compound; space group; system; theory; result; measured
3C-SiC; -; -; DFT-PBEsol; "lattice constant a 4.367 Å; density 3.199 g/cm³; mean distance to the nearest neighbour 1.891 Å"; a = 4.36 Å (β (cubic)), density = 3.22 g/cm³ (β, X-ray density)
RuB2; Pmmn; -0.8% uniaxial strain along [100]; DFT-PBEsol; "lattice constant a 2.827 Å; lattice constant b 4.638 Å; lattice constant c 4.027 Å; density 7.716 g/cm³; mean distance to the nearest neighbour 1.925 Å; shortest distance from B to its first shell of neighbours 1.810 Å"; "RuB2 (Pmmn): a = 2.867 Å (Quoted from Roof and Kempter, on the paper's own axes); unstrained RuB2 (Pmmn): density = 7.567 g/cm³ (X-ray)"
Co3Ge2; P-6m2; +0.75% uniaxial strain parallel to [0001]; DFT-PBEsol; "lattice constant a 3.877 Å; lattice constant c 4.839 Å; density 8.491 g/cm³; mean distance to the nearest neighbour 2.316 Å; shortest distance from Co to its first shell of neighbours 2.238 Å; longest distance from Co to its first shell of neighbours 2.563 Å"; -
FeCl2; -; freestanding sheet; DFT-PBE; "lattice constant a 3.530 Å; mean distance to the nearest neighbour 2.472 Å; height between the outermost atoms 2.800 Å"; -